Calculated properties

We ran r2SCAN+D3(BJ) on NbWMo2S8 in Imm2 (+0.5% biaxial strain in the (010) plane) and found that its average volume per atom is 18 Å³ per atom.
When GeSi in P3m1 is calculated with r2SCAN, the calculated E$_{g}$ is 0.6 eV. When Si0.5Ge0.5 (alloy, amorphous) is measured, the optical gap is 1.45 eV (film, hydrogenated a-Si,Ge:H, about 50 at.% Ge, glow discharge, Tauc plot).
We ran PBEsol on LiBiO$_{3}$ (lithium bismuthate) in R$\bar{3}$c (on the lattice of LiNbO3) and found that its elastic tensor component C$_{33}$ is 230.6 GPa and its elastic tensor component C$_{44}$ is 87.64 GPa.
We ran PET-OMat-S (machine-learned potential) on O$_{4}$TaW in P$\bar{4}$2$_{1}$m (-3% uniaxial strain along [100]) and found that its energy difference ΔE with respect to the unstrained lattice is 3.997 meV atom⁻¹ and its uniaxial stress σ (positive in tension) is -3.018 GPa.
We ran PBEsol on Ga2AlN3 in P3m1 (+2% biaxial strain in the (11-20) plane) and found that its hole effective mass m$_{h}$* harmonically averaged over directions is 0.553 m_e, its energy difference ΔE with respect to the unstrained lattice is 10.59 meV atom⁻¹ and its average in-plane stress (tensile positive) is 7.699 GPa.
We ran MACE-MPA-0 (machine-learned potential) on Te$_{3}$Zr$_{2}$ in R$\bar{3}$ (+1% uniaxial strain along [0001]) and found that its average volume per atom is 29 Å³ per atom.
We ran LDA on Ga3AlP3Sb in P3m1 (remark: doubtful) and found that its elastic tensor component C$_{44}$ is 32.97 GPa, its VRH Poisson's ratio is 0.395, its empirical-model Hv is 2.527 GPa, its longitudinal sound speed in the polycrystalline material is 4.756 km s⁻¹, its polycrystalline transverse sound velocity is 1.982 km s⁻¹ and its Debye characteristic temperature from elastic data is 238.3 K.
We ran PBEsol on PbFe2SnO6 in R3 (+6.75% shear strain between [1-100] and [11-20]) and found that its maximum spin magnetic moment on a single atom is 3.702 μ_B.
We ran HSE06@PBE on MoO$_{6}$W in P4mm and found that its calculated direct band gap is 1.804 eV.
We ran PBEsol on FeNiB2 in Imma (+3% biaxial strain in the (001) plane) and found that its total magnetic moment per atom is 0.2 μB/atom.
We ran PBE on O$_{4}$VW in Cmmm (+1% uniaxial strain along [010]) and found that its electronic DOS in a window of about ±0.2 eV centered on the Fermi energy is 0.434 states/eV per atom, its spin polarization around the Fermi energy is 59.38 %, its maximum spin magnetic moment on a single atom is 1.684 μ_B, its energy difference ΔE with respect to the unstrained lattice is 1.138 meV atom⁻¹ and its uniaxial stress σ (positive in tension) is 3.744 GPa.
When MnNi$_{2}$Pt$_{3}$Ru$_{2}$ in Cmmm is calculated with PBEsol, the total magnetic moment per atom is 0.3 μB/atom.
We ran GLLB-SC on OsSb$_{2}$ (osmium diantimonide) in Pnnm (-2% uniaxial strain along [100]) and found that its hole effective mass m$_{h}$* harmonically averaged over directions is 0.369 m_e.
We ran GW (G₀W₀@PBE) on ZrO$_{2}$ (zirconia) in P4$_{2}$/nmc and found that its calculated direct band gap is 5.595 eV. Measurements on ZrO2 (tetragonal, P42/nmc) find a smallest direct gap of 5.87 eV (film, nanostructure, 5 nm layers in Al2O3 nanolaminate, Al2O3 absorption subtracted, optical transmission and reflection).
When GaN$_{6}$Y$_{5}$ in P$\bar{6}$m2 is calculated with r2SCAN, the average electron effective mass is 0.39 m_e.
When LiScAuSn in F-43m is calculated with PBEsol, the average volume per atom is 18 Å³ per atom.
We ran PBE on InGa3P3Sb in Pmm2 (-1.2% uniaxial strain along [100]) and found that its a-axis length is 4.013 angstrom, its b-axis length is 8.253 angstrom, its cell length c is 5.794 angstrom, its crystal density is 4.662 g/cm3, its average nearest-neighbor distance ⟨d$_{NN}$⟩ is 2.455 angstrom and its distance from phosphorus to the closest atom in its first coordination shell is 2.392 angstrom.
We ran rev-vdW-DF2 on Br$_{2}$NbP$_{2}$W in P$\bar{6}$m2 (+1.6% biaxial strain in the (0001) plane) and found that its electronic DOS in a window of about ±0.2 eV centered on the Fermi energy is 0.731 states/eV per atom, its energy difference ΔE with respect to the unstrained lattice is 3.827 meV atom⁻¹ and its average in-plane stress (tensile positive) is 1.969 GPa.
When Mg3ZnO4 in Pmmm is calculated with WC, the average volume per atom is 10 Å³ per atom.
We ran r2SCAN+D3(BJ)+SOC on δ-MoN in P63mc (+0.75% biaxial strain in the (0001) plane) and found that its calculated E$_{g}$ is 0.0 eV. Measurements on unstrained MoN (P63mc) find a band gap of 0 eV (a metal, no gap).
When WMoS2Se2 in P-6m2 is calculated with GFN1-xTB (tight binding), the average electron effective mass is 0.59 m_e.
When SiSn$_{7}$ in P3m1 (+1.5% biaxial strain in the (0001) plane) is calculated with GFN1-xTB (tight binding), the energy difference ΔE with respect to the unstrained lattice is 5.351 meV atom⁻¹ and the average in-plane stress (tensile positive) is 1.732 GPa.
When CdCs$_{2}$FeGe$_{6}$N$_{6}$ in Fm$\bar{3}$m is calculated with HSE06, the calculated direct band gap is 2.954 eV.
We ran r2SCAN on CsFeO$_{8}$S$_{2}$ in P$\bar{3}$m1 and found that its maximum spin magnetic moment on a single atom is 4.210 μ_B.